Calculated properties

hawleyite (CdS), shear strain of +1.5% between the [110] and [001] directions by DFT-r2SCAN → average lattice thermal conductivity at 300 K 14.95 W m-1 K-1, Tr(κL)/3 at 300 K with zero isotopic mass variance 15.75 W m-1 K-1; vs measured: unstrained CdS (P63mc): thermal conductivity = 20 W/(m K) (283 K, handbook value)